Calculated properties

With DFT-LDA, we obtain for Zn17Y2 (space group R-3m) a density of states within about 0.4 eV of the Fermi level of 0.245 states/eV per atom.

Calculations on a neutral native Si interstitial (Si(i)) in GeCSi10 (space group P1) (48 atoms/cell) with GGA-PBE yield a largest shift of a host atom of 1.081 Å.

Calculations on wurtzite AlP with GGA-PBE yield a static dielectric constant of 10.5. In experiments on AlP (F-43m), the static permittivity is 9.8 (compilation).

With GGA-PBEsol, we obtain for SiC2O6 (space group C222) (remark: doubtful) a mean electron effective mass of 0.62 electron masses.

With r²SCAN, we obtain for the (11-20) AlGa3As4 surface (space group R3m) (film thickness 6.0 Å) (remark: doubtful: it includes the strain energy of another functional's geometry) a surface energy of 0.80 J/m².

With MACE-MPA-0+D3(BJ) (machine-learned potential), we obtain for an ultrathin sheet of MoWS4 (space group Pmmn) (thickness 1 layer) a formation energy of -0.88 eV per atom.

With WC, we obtain for the (110) surface of zinc-blende FeN (space group F-43m) (10.5 Å film) (remark: doubtful: it includes the strain energy of another functional's geometry) a surface energy of 1.72 J/m².

Calculations on the (010) ZrP2 surface (space group Pnma) (film thickness 5.2 Å) with GGA-PBE (remark: doubtful: the gap is so narrow that the bands may be crossed or inverted) yield a calculated smallest direct gap of 0.274 eV.

With vdW-DF, we obtain for SnHfS4 (space group C2/m) a density of states within about 0.4 eV of the Fermi level of 0.139 states/eV per atom.

Calculations on the (100) NiPdGeSi surface (space group Pmn2_1) (film thickness 6.8 Å) with AM05 yield a density of states within about 0.2 eV of the Fermi level of 0.372 states/eV per atom.

With GGA-PBE, we obtain for the (11-20) surface of rhombohedral Bi (space group R-3m) (11.5 Å film) (remark: doubtful) a density of states within about 0.2 eV of the Fermi level of 0.121 states/eV per atom.

Calculations on AuCrS2 (space group R-3m) with GGA-PBE yield a lattice constant a of 3.553 Å and a lattice constant c of 21.35 Å. Experimentally, it has a = 3.502, c = 21.531 Å (powder X-ray diffraction).